Calculated properties

GGA-PBEsol gives tetragonal ordered SrZr0.5Hf0.5O3 (P4/mmm) a mean electron effective mass of 0.48 m_e.

Experimentally, SmTe (NaCl type, Fm-3m) has a density of 6.4391 g/cm³ (powder, 300 K, X-ray diffraction). DFT-LDA predicts that SmTe (P63/mmc) (started as NiAs type) has a density of 7.270 g/cm³, a mean distance to the nearest neighbour of 3.169 Å, a lattice constant a of 4.393 Å, a lattice constant c of 7.598 Å and a shortest distance from Sm to another atom of 3.169 Å.

GGA-PBEsol predicts that hexagonal ZrP2 (zirconium diphosphide) (P6/mmm) (in the YP2 lattice) has a density of states within about 0.2 eV of the Fermi level of 0.548 states/eV per atom and a mean Fermi velocity of 7.336 10⁵ m/s.

When unstrained MnTiO3 (R-3) is measured, the volume is 10.89 Å³/atom (diffraction). r²SCAN gives manganese titanate-II ((0001) in-plane biaxial strain of -1.5%) a volume of 11 Å³/atom.

GGA-PBE predicts that rhombohedral ordered Cd0.5Zn0.5Se0.5Te0.5 (R3m) ((10-10) in-plane biaxial strain of -2.4%) has a lattice constant c of 20.85 Å, a density of 5.576 g/cm³, a mean distance to the nearest neighbour of 2.552 Å, a shortest distance from Se to its first shell of neighbours of 2.452 Å, a longest distance from Se to its first shell of neighbours of 2.667 Å and a strain normal to the (10-10) plane of 2.150 %.

GGA-PBEsol predicts that trigonal MoNbN2 (P-3m1) (P-3m1 chemical order, 25% hetero-pairs) has a density of states within about 0.4 eV of the Fermi level of 0.404 states/eV per atom.

PET-OMat-S+D3(BJ) (machine-learned potential) gives monoclinic ordered GaSe0.875S0.125 (Cm) (+1.5% [100]/[010] shear strain) an energy relative to the unstrained cell of 0.551 meV/atom and a shear stress of 0.507 GPa.

GGA-PBEsol predicts that Sr2HfSnO6 (P4/mmm) (at 4 GPa) has a mean electron effective mass of 0.33 m_e.

PET-OMat-S (machine-learned potential) predicts that trigonal Al2Ti4CN (P-3m1) (under biaxial strain of +2.25% in the (0001) plane, other dimensions fixed) has an energy relative to the unstrained cell of 13.98 meV/atom and a mean in-plane stress, positive in tension of 6.991 GPa.

AM05 predicts that tetragonal CrNaN2 (I-42d) has a net magnetic moment of 0.2 μB/atom.

optB88-vdW predicts that orthorhombic ordered In0.25Ga0.75P0.75Sb0.25 (Pmm2) (+1.2% strain applied along the [100] axis) has a volume of 25 Å³/atom.

When In2O3 (Ia-3) is measured, a = 10.14 Å (cubic) and the density is 7.18 g/cm³ (bcc). r²SCAN predicts that bixbyite In2O3 (Ia-3) has a lattice constant a of 10.16 Å, a density of 7.037 g/cm³, a mean distance to the nearest neighbour of 2.141 Å and a shortest distance from In to another atom of 2.136 Å.

GFN1-xTB (tight binding) predicts that hexagonal ordered W0.5Mo0.5SSe (P-6m2) ((0001) in-plane biaxial strain of -1.5%) has a volume of 18 Å³/atom.

r²SCAN predicts that WMoN2 (Pmm2) (+1% biaxial strain in the (001) plane) has a density of states within about 0.2 eV of the Fermi level of 0.525 states/eV per atom and a mean Fermi velocity of 5.456 10⁵ m/s.

PET-MAD-S 1.6 (machine-learned potential) gives orthorhombic ordered Si0.5Sn0.5 (Pmma) ((100) in-plane biaxial strain of -1.2%) (remark: without LO-TO splitting) a highest zone-center phonon frequency of 427 cm-1.

MACE-MPA-0 (machine-learned potential) gives tetragonal Nb2AlNaO6 (P4/mmm) (remark: without LO-TO splitting) a highest zone-center phonon frequency of 663 cm-1.

PET-OMAD-S (machine-learned potential) gives TaHf3C3Sn (P3m1) (at 6 GPa) a volume of 16 Å³/atom.

GGA-PBE gives orthorhombic ordered Mo5Ge1.5Si1.5 (Fmm2) (-2.4% strain applied along the [100] axis) a density of states within about 0.4 eV of the Fermi level of 0.674 states/eV per atom, an energy relative to the unstrained cell of 8.818 meV/atom and a uniaxial stress, positive in tension of -7.983 GPa.

GGA-PBE predicts that tetragonal MnSrSi2 (I4/mmm) has a density of states within about 0.2 eV of the Fermi level of 0.656 states/eV per atom, a spin polarisation near the Fermi level of -29.54 % and a largest spin moment on one atom of 2.203 μB.

GGA-PBE gives trigonal ordered CuIn0.5Ga0.5O2 (P-3m1) a formation energy of -1.2 eV/atom.

revPBE predicts that orthorhombic SnTiTe4 (Imma) (remark: doubtful: it includes the strain energy of another functional's geometry) has a formation energy of -0.3 eV/atom.

PBE+U predicts that monoclinic Cr2Bi2Cs2O7 (C2/m) has a lattice constant a of 10.34 Å, a lattice constant b of 6.427 Å, a lattice constant c of 8.935 Å and a β of the conventional cell of 90.60 °.

DFT-LDA predicts that trigonal Sn2GeSeTe2 (P3m1) ((0001) in-plane biaxial strain of +0.5%) has an energy relative to the unstrained cell of 0.348 meV/atom and a mean in-plane stress, positive in tension of 0.408 GPa.

GGA-PBEsol gives tetragonal CuNiCo (I4mm) (+0.5% strain applied along the [110] axis) a mean transverse strain of -0.186 %.